We ran optB86b-vdW on the (0 1 0) surface of ordered NbAs₁.₅P₀.₅ (Cm, #8) (8.3 Å film) (remark: doubtful) and found that its E_vac − EF is 4.67 eV. When the (1 1 1) surface of L12 Au₃Cu (9.2 Å film) is calculated with PBE+D3 (remark: doubtful: the k-mesh, or the interpolation on it, may be too coarse), the E_vac − EF is 4.99 eV. We ran r²SCAN on the (11-20) surface of AgInSn (P3m1) (8.7 Å film) and found that its E_vac − EF is 4.23 eV. When the (0001) surface of dhcp aluminium (11.8 Å film) is calculated with PBE, the E_vac − EF is 4.04 eV. Experiment gives Al (phase not stated) a work function of 4.2 eV (mean of literature values). We ran PBE+rVV10L on the (0 0 1) surface of β-molybdenum digermanide (16.4 Å film) and found that its E_vac − EF is 4.42 eV. We ran PBE on the (11-20) surface of Ti2PBr (P-6m2) (8.4 Å film) and found that its E_vac − EF is 4.03 eV. We ran PBE on the (0001) surface of hexagonal close-packed lutecium (10.7 Å film) and found that its E_vac − EF is 3.18 eV. Measurements on Lu (P63/mmc) find a work function of 3.3 eV (experimental value quoted from Michaelson's 1977 compilation). We ran PBEsol on the (11-20) surface of TaCu (R-3m, #166) (6.9 Å film) and found that its E_vac − EF is 3.78 eV. We ran PBE on the (11-20) surface of Ag₂Cu₂Al (R3m, #160) (4.2 Å film) and found that its E_vac − EF is 4.42 eV. When the (0 1 0) surface of HfRuTiN₃ (Imm2, #44) (4.1 Å film) is calculated with rev-vdW-DF2, the E_vac − EF is 3.97 eV. We ran PBE on the (10-10) surface of NiAl (R-3m) (5.5 Å film) and found that its E_vac − EF is 4.35 eV. When NiAl (Pm-3m) is measured, the work function is 4.8 eV (single crystal, (110) face). When the (100) surface of TiGeSi (Fdd2) (3.7 Å film) is calculated with PBEsol, the E_vac − EF is 3.98 eV. We ran vdW-DF on a sheet of TiSSe (P3m1, #156) (4 layers) and found that its E_vac − EF is 5.59 eV. When the (001) surface of PtGe2 (Pnnm) (4.4 Å film) is calculated with PBEsol, the E_vac − EF is 4.83 eV. We ran PBE on the (1 0 0) surface of orthorhombic TiNiSi (9.2 Å film) and found that its E_vac − EF is 4.70 eV. We ran optB88-vdW on the (0 1 0) surface of IrPtSi₂ (Pmc2₁, #26) (6.0 Å film) and found that its E_vac − EF is 3.75 eV. We ran PBE on the (0 0 1) surface of ε-iron monosilicide (P2₁3, #198) (8.8 Å film) (remark: doubtful) and found that its E_vac − EF is 4.56 eV. When the (0 0 1) surface of rock-salt titanium(III) nitride (Fm-3m, #225) (6.4 Å film) is calculated with PBEsol, the E_vac − EF is 2.99 eV. When TiN (Fm-3m) is measured, the work function is 3.74 eV. When the (1 0 0) surface of alpha-titanium(II) oxide (7.9 Å film) is calculated with PBEsol, the E_vac − EF is 3.30 eV. As measured, TiO (phase not stated) has a work function of 4.7 eV (photoemission spectroscopy). We ran r2SCAN+D4 on a (111) film of CaCd₃ (about 13 Å thick) and found that its E_vac − EF is 3.38 eV. When the (11-20) surface of RuRh (R-3m, #166) (6.7 Å film) is calculated with r²SCAN, the E_vac − EF is 4.34 eV. We ran r²SCAN on a (001) film of manganese ditelluride (about 8 Å thick, with Ti for the outermost Mn) and found that its E_vac − EF is 5.03 eV. We ran PBE on the (1 1 0) surface of K₂TlIn (F-43m, #216) (8.7 Å film) and found that its E_vac − EF is 2.06 eV. We ran PBEsol on the (1 1 0) surface of L10 IrV (P4/mmm, #123) (11.5 Å film) and found that its E_vac − EF is 4.84 eV. We ran LDA on the (1 1 1) surface of face-centered cubic palladium (17.9 Å film) and found that its E_vac − EF is 5.67 eV. Experimentally, it has a work function of 5.67 eV ((111) face, from a review of measurements). We ran PBE on the (1 0 0) surface of TiIrO₄ (Cmmm, #65) (9.6 Å film) and found that its E_vac − EF is 5.85 eV. We ran r2SCAN+D3(BJ)-ATM on a sheet of TiSnS₂Se₂ (Pm, #6) (2 layers) (remark: doubtful) and found that its E_vac − EF is 6.10 eV. We ran RPBE on the (1 1 0) surface of B2 AlRu (10.6 Å film) and found that its E_vac − EF is 4.68 eV. We ran PBE+D3(BJ) on the (0 0 1) surface of beta-antimony dioxide (6.5 Å film) and found that its E_vac − EF is 5.16 eV. We ran PBE on the (11-20) surface of NbWCN (P3m1, #156) (5.9 Å film) and found that its E_vac − EF is 4.29 eV. We ran PBE on the (1 0 0) surface of Mg₄PdZn (C2/m, #12) (5.0 Å film) and found that its E_vac − EF is 3.53 eV. When a sheet of MnAsS₃ is calculated with BLYP (remark: not the ground state), the E_vac − EF is 4.88 eV.